First-principles data

| compound | space group | case | method | remark | result | observed |
|---|---|---|---|---|---|---|
| Cl1 F3 Ge1 | Cmc2_1 | P = 4 GPa | rVV10 | without LO-TO splitting | highest-frequency Γ mode without LO–TO splitting 707 cm^-1 | - |
| Pt1 S8 Ti1 Zr2 | P2/m | under uniaxial strain of +1.2% in the [010] direction | r²SCAN+D3(BJ) | - | V/N 21 Å³ per atom | - |
| Fe1 H1 O1 Se1 | Pm | -3% equibiaxial strain in (010) | revTPSS | doubtful | spin polarization near EF 17.26 % | - |
| Ba2 O9 Sr1 Ti3 | Cm | +3% [001]/[100] shear strain | PBEsol | - | energy difference ΔE with respect to the unstrained lattice 2.949 meV per atom; shear stress 2.912 GPa | - |
| Fe2 Hf1 O1 | Cmmm | FM configuration | AM05 | - | magnetic moment per atom 1.3 μ_B/atom | - |
| Zr2TiMg3 | P4/mmm | - | PBEsol+DMFT | - | maximum long-time d-shell magnetic moment in the paramagnetic phase 0.421 μ_B; maximum instantaneous local moment of a d shell 1.849 μ_B; m*/m_band 1.152 | - |
| N2 Si1 | Pa-3 | - | PBEsol | - | V/N 7 Å³ per atom | - |
| Ga2 Hf6 Pd1 | P-62m | - | mBEEF | - | N(E) within ~0.2 eV of EF 0.896 states/eV per atom | - |
| Cd3 S1 Te2 | Imm2 | - | PBEsol | - | transverse elastic wave velocity in the polycrystal 1.632 km s⁻¹; Debye characteristic temperature from elastic data 174.5 K | - |
| C12H10Cl2HgN2O4 | P-1 | - | r²SCAN+D3(BJ) | - | ΔHf -0.4 eV/atom | - |
| LaInHgTe3 | Cmcm | - | PET-OMat-S (machine-learned potential) | - | V/N 35 Å³ per atom | - |
| Cr1 N4 Ta4 W3 | I4mm | - | r2SCAN | - | unit-cell parameter a 4.329 Å; lattice parameter c 15.49 Å; mass per unit volume 15.83 g/cc; average nearest-neighbor distance ⟨dNN⟩ 2.171 Å; d_min(Cr–first shell) 2.098 Å; largest Cr–ligand distance in the first coordination shell 2.098 Å | - |
| Ag1 Cd1 Cu1 Pb1 Se2 Te2 | P1 | - | PBEsol | - | theoretical electronic band gap 0.0 eV | - |
| CsK2F3 | P-3m1 | - | r2SCAN | - | V/N 21 Å³ per atom | - |
| Ga1 In7 S4 Se4 | P3m1 | +3% equibiaxial strain in (0001) | B1WC | - | theoretical electronic band gap 0.8 eV | - |
| orthorhombic WSnO4 | - | - | HSE06 | - | V/N 14 Å³ per atom | volume = 13.65 Å³/atom (diffraction) |
| S5 Sb8 Se1 Te6 | Pm | - | r²SCAN+D3(BJ) | - | V/N 29 Å³ per atom | - |
| Co2 Cu1 Ni1 | P2_1/m | under uniaxial strain of +1.5% in the [100] direction | EAM (force field) | - | V/N 11 Å³ per atom | - |
| C3 Nb1 Ta1 V2 | R3m | - | HSE06 | - | ΔHf -0.6 eV/atom | - |
| HfVMo2N2 | Amm2 | - | PBEsol+DMFT | - | maximum long-time d-shell magnetic moment in the paramagnetic phase 0.163 μ_B; maximum instantaneous local moment of a d shell 1.781 μ_B; m*/m_band 1.198 | - |
| C20H12N4S4 | C2/c | - | rVV10 | doubtful: the cell isn't fully relaxed | V/N 11 Å³ per atom | volume = 11.37 Å³/atom (293 K, diffraction) |
| Ba1 Co1 Rh1 Sn2 | P4/nmm | - | SevenNet-l3i5 (machine-learned potential) | - | V/N 23 Å³ per atom | - |
| NiAs-type MgTe | P63/mmc | +1.5% biaxial strain in the (0001) plane | LDA (VWN) | - | me* 0.28 m_0 | - |
| h-BN | - | under uniaxial strain of -2.4% in the [1-100] direction | LDA | - | V/N 9 Å³ per atom | unstrained BN (P63/mmc): volume = 9.04 Å³/atom (diffraction) |
| Al1 Pd1 Sr2 | R3m | - | HSE06 | - | N(E) within ~0.2 eV of EF 0.681 states/eV per atom; mean carrier speed at the Fermi energy 4.938 10⁵ m/s; Hill-averaged shear modulus GH 5.25 GPa; Hill-averaged Young's modulus 14.61 GPa; elastic stiffness coefficient c11 38.16 GPa; elastic stiffness coefficient c12 28.94 GPa | - |
| Ba1 Bi2 Zn2 | P-3m1 | - | r2SCAN | - | ΔHf -0.4 eV/atom | - |
| Al1 Co3 Mo1 Nb3 | P-6m2 | - | vdW-DF-C09 | - | N(E) within ~0.2 eV of EF 0.837 states/eV per atom | - |
| C7H4BrNO | P21 | at 2 GPa | HSE06+D3 | - | V/N 11 Å³ per atom | C7H4BrNO (P21) at ambient pressure: volume = 11.71 Å³/atom (100 K, diffraction) |
| La2Si2O7 | C2/m | at 10 GPa | PBEsol | - | V/N 13 Å³ per atom | La2Si2O7 (P-1) at ambient pressure: volume = 13.17 Å³/atom (diffraction) |
| Cu5 Hg1 | Amm2 | - | LDA | doubtful: it relaxed to a cell whose proportions differ from the given one's by over 8% | theoretical electronic band gap 0.0 eV | - |
| Br2 Ge1 Se1 Sr4 | P2/m | - | PET-OMAD-S (machine-learned potential) | without LO-TO splitting | highest-frequency Γ mode without LO–TO splitting 173 cm^-1 | - |
| Ag5Au2SnSb | Imm2 | - | LDA | - | N(E) within ~0.2 eV of EF 0.270 states/eV per atom | - |